DFT results

According to HSE06@PBE, CdZn3O4 (Cm) (ε_biax = +0.75% in the (001) plane) has a calculated min. direct gap of 1.887 eV. Measurements on CdZn3O4 (alloy, P63mc) find a band gap of 2.46 eV (film, near-band-edge luminescence).